With DFT-r2SCAN, we obtain for L10 PtZn [P4/mmm] an atomic volume of 14.2 Å³ per atom. In the lab, it shows a volume of 14.40 Å³/atom (diffraction).

Calculations on α-PbO2-type SnO2 [Pbcn] with DFT-PBE yield an atomic volume of 12.3 Å³ per atom. Experiment gives SnO2 (P42/mnm) a volume of 11.92 Å³/atom (diffraction).